DFT results

Crystal & Symmetry & Case & Functional & Remark & Result & experimental value \\
\hline
tetragonal AuHfIn & P4/nmm, no. 129 & - & PBEsol & - & volume 20.6 Å³ per atom & - \\
hexagonal Al5Nb & P6322, no. 182 & - & PET-MAD-S 1.6 (machine-learned potential) & - & lowest optical phonon at the zone centre (negative if imaginary) 123.9 cm⁻¹ & - \\
trigonal CSScY & P-3m1, no. 164 & - & PBEsol & - & bulk modulus 122 GPa & - \\
rhombohedral S2SeTe2Zn5 & R3m, no. 160 & - & PBEsol & - & formation energy -0.57 eV per atom & - \\
tetragonal tungsten digermanide (WGe2) & I4/mmm, no. 139 & - & LDA & without LO-TO splitting & highest zone-center phonon frequency 275 cm⁻¹ & - \\
tetragonal GeMn4Pd4 & I4/mmm, no. 139 & - & r2SCAN+rVV10 & not the ground state & formation energy -0.36 eV per atom & - \\
cubic FNa3Te & Pm-3m, no. 221 & uniaxial [111] strain of +1.2% & r²SCAN & without LO-TO splitting & highest zone-center phonon frequency 239 cm⁻¹ & - \\
Sb3Al3N2As4 & P3m1 & - & r²SCAN & - & volume 22.5 Å³ per atom & - \\
tetragonal O2RbSc & I-42d, no. 122 & 3 GPa & r²SCAN & - & volume 17.9 Å³ per atom & O2RbSc (P63/mmc) at ambient pressure: volume = 14.63 Å³/atom (diffraction) \\
tetragonal AlBaGaSe4 & P4/nbm, no. 125 & (001) in-plane biaxial strain of +0.75% & r2SCAN+D3(BJ)-ATM+SOC & - & volume 29.1 Å³ per atom & - \\
CsCN & Pmmn & - & optB88-vdW & - & calculated band gap 5.03 eV & - \\
CaB2Te4 & Cccm & - & HISS+SOC & - & calculated smallest direct gap 0.959 eV & - \\
tetragonal GaPSe4 & P-42c, no. 112 & - & r2SCAN+D3(BJ) & - & formation energy -0.34 eV per atom & - \\
Mg2ZnCd2S5 & Imm2 & - & PET-OMAD-S+D3(BJ) (machine-learned potential) & - & formation energy -1.03 eV per atom & - \\
orthorhombic IrMnMoNi & Pmmm, no. 47 & - & PBEsol & doubtful & formation energy -0.15 eV per atom & - \\
wurtz-stannite Cu2MgS4Si & - & -3.6% (010) biaxial strain, out-of-plane dimension fixed & sX-LDA & - & calculated smallest direct gap 3.289 eV & unstrained Cu2MgS4Si (Pmn21): band gap = 3.2 eV (powder, UV/Vis/NIR diffuse reflectance) \\
LaTi2AlC & P4/mmm & - & PET-OMat-S (machine-learned potential) & - & elastic constant C44 28.61 GPa; Poisson's ratio (Hill average) 0.279; longitudinal speed of sound in a polycrystal 5.831 km/s; transverse speed of sound in a polycrystal 3.228 km/s; elastic Debye temperature 400.8 K & - \\
rhombohedral Cd2GaIn3O8 & R-3m, no. 166 & - & r2SCAN+D4 & - & mean electron effective mass 0.20 electron masses & - \\
trigonal HfSeTe & P3m1, no. 156 & 4.5 GPa & optB88-vdW & - & density of states within about 0.2 eV of the Fermi level 0.207 states/eV per atom; mean Fermi velocity 3.776 10⁵ m/s & - \\
tetragonal Cu4RbS3 & P4/mmm, no. 123 & - & PBEsol & - & volume 17.3 Å³ per atom & - \\
SrMgZnAgSi2 & Cm & - & PBEsol & - & volume 19.8 Å³ per atom & - \\
In3Al4P6As & R3m & - & r²SCAN & - & lattice constant a 4.021 Å; lattice constant c 69.07 Å; density 3.673 g/cm³; mean distance to the nearest neighbour 2.417 Å & - \\
Mo4Pt3Rh & Cmm2 & - & OFR2 & doubtful: it includes the strain energy of another functional's geometry & formation energy -0.33 eV per atom & - \\
Rb5KO2Te & P4/mmm & - & HSE06 & without LO-TO splitting & highest zone-center phonon frequency 303 cm⁻¹ & - \\